Calculations on CdGePBi (I2$_{1}$2$_{1}$2$_{1}$, no. 24) with optB88-vdW yield a mean atomic volume of 28.9 Å³ per atom. With r2SCAN, we obtain for HfW (Fd$\bar{3}$m, no. 227) a density of states within about 0.2 eV of the Fermi energy of 0.998 states/eV per atom and a mean Fermi speed of 5.649 10⁵ m/s. Calculations on Nb3Ge2Sn (P3m1) with r2SCAN yield a density ρ of 6.910 g cm⁻³, a mean nearest-neighbor separation of 2.679 angstrom, a length of lattice vector a of 4.193 angstrom, a cell length c of 17.13 angstrom and an average of the 4 shortest interatomic distances from the Nb site of 2.686 angstrom. Calculations on Cs$_{6}$AgAuO$_{2}$ (P$\bar{6}$m2, no. 187) with r²SCAN+D4 yield a heat of formation of -0.76 eV per atom. With LDA, we obtain for Nb6IrAl (Pm-3) a heat of formation of -0.33 eV per atom. Calculations on Ba$_{2}$SiS$_{4}$ (P2$_{1}$/m, no. 11) with MS1 yield a calculated electronic band gap of 3.73 eV. Calculations on HfPt (P4/nmm) with PBEsol yield a mean atomic volume of 18.4 Å³ per atom. As measured, HfPt (Pm-3m) has a volume of 16.85 Å³/atom (diffraction). Calculations on Ga$_{2}$Te$_{5}$ (I4/m, no. 87) (-2.4% [001] uniaxial strain) with r2SCAN yield a length of lattice vector a of 8.204 angstrom, a cell length c of 6.753 angstrom, a density ρ of 5.681 g cm⁻³, a mean nearest-neighbor separation of 2.698 angstrom, a smallest first-neighbour distance of tellurium of 2.641 angstrom and a distance from tellurium to the furthest atom in its first coordination sphere of 3.043 angstrom. In experiments on unstrained Ga2Te5 (tetragonal, I4/m), a = 7.913, c = 6.848 Å and the density is 5.85 g/cm³ (single crystal, directly measured density). With PET-OMat-S (machine-learned potential), we obtain for ordered CdTe$_{0.25}$Se$_{0.75}$ (P$\bar{4}$3m, no. 215) a mean κ$_{lat}$ (T = 300 K) of 5.372 W/mK and a mean phonon thermal conductivity κ$_{ph}$ at room temperature, excluding phonon-isotope scattering of 5.448 W/mK. Calculations on CaSc2O4 (Fd-3m) with mBJ yield a CBM effective mass of 1.13 m0. Calculations on BaCdOTe (P63mc) with PBEsol yield a long-wavelength index of refraction (isotropic average) of 2.501. With PBEsol, we obtain for CsK2TlCl4 (P2/m) (+2.4% biaxial strain in the (001) plane, other dimensions held) a lowest ω$_{opt}$(Γ) (< 0 if imaginary) of 23.51 cm^-1, a mean electronic dielectric constant ε$_{∞}$ of 2.764 and a long-wavelength index of refraction (isotropic average) of 1.663.